Computed values

Cs3Bi2Br9 in #164, +1.5% equibiaxial strain in (0001) | GW (G0W0@r2SCAN) | calculated smallest direct gap 4.218 eV [measured: unstrained Cs3Bi2Br9 (layered vacancy-ordered triple perovskite, P-3m1): optical gap 2.58 eV (powder, 300 K, diffuse reflectance)]
Ba2Ag in #38 | PET-OMat-S (machine-learned potential) | volume 48.7 Å³ per atom
Al2GaP3Ge3S3 in #157 | BEEF-vdW | volume 23.9 Å³ per atom
Ti2TaAl3 in #47 | EAM (force field) (remark: doubtful: it relaxed to a cell whose proportions differ from the given one's by over 8%) | volume 17.6 Å³ per atom
NaLaIn2Cl6 in #146 | PET-OMAD-S (machine-learned potential) | volume 30.9 Å³ per atom
ordered Sr0.5Ca0.5O in #141 | DFT (PBEsol) | mean electron effective mass 0.53 electron masses
ordered Hf0.25Zr0.5Ti0.25O2 in #6, pressurized to 1.5 GPa | DFT (PBEsol) | volume 19.5 Å³ per atom
Pb4HgS2Se3 in #160 | DD-r2SCANH | calculated smallest direct gap 1.553 eV
MnCo2Pb in #225 | hybrid DFT (HSE06) | density of states within about 0.2 eV of the Fermi level 0.371 states/eV per atom | spin polarisation near the Fermi level -53.07 % | largest spin moment on one atom 4.275 μB
CdPb2Zn2Se5 in #160 | SevenNet-l3i5 (machine-learned potential) (remark: without LO-TO splitting) | highest zone-center phonon frequency 188 cm⁻¹
Mg4AuSn in #97 | DFT (r2SCAN) | lowest optical phonon at the zone centre (negative if imaginary) 69.91 cm⁻¹
AgAuPbO2 in #15 | BEEF-vdW | mean electron effective mass 0.49 electron masses
Ba2PdPtH8 in #12 | DFT (r2SCAN) | formation energy -0.57 eV per atom
ordered Ga0.2Al0.8Sb in #119 | DFT (r2SCAN) | hole mass (harmonic mean over directions) 0.217 m_e
GaAl6P6As in R3m | revPBE0 | calculated band gap 2.77 eV
Sc8Li3Mg in #8 | DFT-LDA (remark: doubtful: it includes the strain energy of another functional's geometry) | formation energy 0.12 eV per atom
InAl2NAs2 in #44, -2.25% equibiaxial strain in (100) | SOGGA | calculated smallest direct gap 0.322 eV
ordered Na0.5Li0.5AlSe2 in #82 | hybrid DFT (HSE06) | calculated band gap 3.92 eV
LaPbSbO6 in P312 | DFT (r2SCAN) | static dielectric constant 15.1
Cs2KRbAu2P2 in Pm | r2SCAN+D3(BJ)-ATM (remark: doubtful) | static dielectric constant 12.0
ordered Cs0.25Rb0.25K0.5CdAs in #12, ε_[001] = +1.2%, uniaxial | LC-ωPBE | calculated band gap 5.31 eV
Cs2NaFeCl6 double perovskite in #225, +1.5% shear, axes [001] and [110] | DFT (PBEsol) | lowest optical phonon at the zone centre (negative if imaginary) 44.03 cm⁻¹
Ag2AuTlTiSe4 in P-42m | MACE-MPA-0 (machine-learned potential) | formation energy -0.46 eV per atom
Lu2C3N6 in #12 | DFT-LDA | formation energy -0.96 eV per atom
As4SiS8 in #216 | PET-MAD-S 1.6 (machine-learned potential) | volume 22.4 Å³ per atom
V2O in #164 | LAK | calculated band gap 0.00 eV
LiMoOsAl in #216, +2.4% equibiaxial strain in (001) | PET-OMat-S (machine-learned potential) | volume 14.3 Å³ per atom
La2Pd3 in #71 | MACE-MPA-0 (machine-learned potential) | formation energy -0.80 eV per atom
TlAuI2 in C2/m | DD-r2SCANH | calculated band gap 3.02 eV
ordered Mg0.4Cd0.2Hg0.2Zn0.2Te in #8 | DFT-LDA | volume 32.1 Å³ per atom
V2O5 in #2, pressurized to 6 GPa | DFT (PBEsol) | highest zone-centre vibration of the computed cell 968.9 cm⁻¹
AlRh2NiC in #123 | MACE-MPA-0 (machine-learned potential) | formation energy -0.27 eV per atom